DFT results

Calculations on Bi2Ag2SO3 (Imm2) with MACE-MPA-0+D3(BJ) (machine-learned potential) (remark: without LO-TO splitting) yield a maximum zone-center phonon frequency (no LO-TO splitting) of 389 1/cm.
Calculations on SbSBr (Pnma) (+1.5% equibiaxial strain in (001)) with PBE+D3(BJ) yield a static dielectric constant ε_0 of 62.9.
Calculations on TaNiSi2 (Pmm2) with SCAN yield an electronic density of states near the Fermi level (within about 0.4 eV) of 0.385 states/eV per atom.
Calculations on NbRuP2 (P3m1) (P = 6 GPa) with PBE yield a volume per atom of 17.1 Å³/atom.
Calculations on ordered In0.75Ga0.25Bi (P-43m) with PBE yield a ν_H of 0.303, a longitudinal wave velocity of the polycrystalline aggregate of 2.744 km/s, a transverse elastic wave velocity in the polycrystal of 1.459 km/s and a Debye temperature Θ_D from the average sound velocity of 143.8 K.
With PBEsol, we obtain for ordered Hf0.75Zr0.25O2 (P-4m2) (-0.8% equibiaxial strain in (100)) an E_strain of 1.440 meV/atom and an average in-plane stress (tensile positive) of -2.526 GPa.
With r2SCAN+rVV10, we obtain for ordered ZrSSe0.5Te0.5 (P3m1) (remark: doubtful: it includes the strain energy of another functional's geometry) a formation enthalpy of -1.57 eV per atom.
Calculations on alpha-quartz SiO2 (P3121) (-1% biaxial strain in the (0001) plane) with non-SCC DFTB (tight binding) yield a volume per atom of 12.1 Å³/atom. In experiments on unstrained SiO2 (P3221), the volume is 12.58 Å³/atom (298 K, diffraction).
Calculations on ordered W0.5Mo0.5STe (Cm) (+1.5% equibiaxial strain in (100)) with HSE06@PBE yield a computed lowest direct bandgap of 1.372 eV.
Calculations on Ga2Al4As3Sb3 (Cm) (+1.5% biaxial strain in the (100) plane) with PET-OMAD-S (machine-learned potential) yield a volume per atom of 26.1 Å³/atom.
With MACE-MPA-0 (machine-learned potential), we obtain for ZnBeS2 (P3m1) (-1.5% equibiaxial strain in (0001)) an E_strain of 4.079 meV/atom and an average in-plane stress (tensile positive) of -2.581 GPa.
Calculations on antiperovskite AlFe3C with TPSS (remark: doubtful: it includes the strain energy of another functional's geometry) yield a formation enthalpy of -0.14 eV per atom.
With PBE, we obtain for ScPb2SbO6 (P4/mmm) (+3.6% biaxial strain in the (100) plane) a computed E_g of 1.89 eV.
With LDA, we obtain for In2CuAgPt4 (P4/mmm) a unit-cell edge length a of 4.031 Å, a lattice constant c of 7.601 Å, a D_calc of 15.89 g/cm3, an average nearest-neighbour interatomic distance of 2.746 Å, a shortest Pt–neighbor distance in the first coordination shell of 2.722 Å and a largest Pt–ligand distance in the first coordination shell of 2.850 Å.
Calculations on TaSi (P63/mmc) (P = 1.5 GPa) with PBEsol (remark: doubtful) yield an avg. Fermi velocity v_F of 3.900 10⁵ m/s.
With LDA (VWN), we obtain for ordered W0.8Mo0.2 (Fmmm) an electronic density of states near the Fermi level (within about 0.2 eV) of 0.519 states/eV per atom.